ThCu2Ge2 (I4/mmm): theory against experiment

Lattice constant a. Calculations give 4.185 Å with r2SCAN and 4.144 Å with PBEsol. Measurements give 4.152 Å (X-ray powder diffraction).

Lattice constant c. Calculations give 10.02 Å with r2SCAN and 9.972 Å with PBEsol. Experiment gives 10.14 Å (ThCr2Si2 type).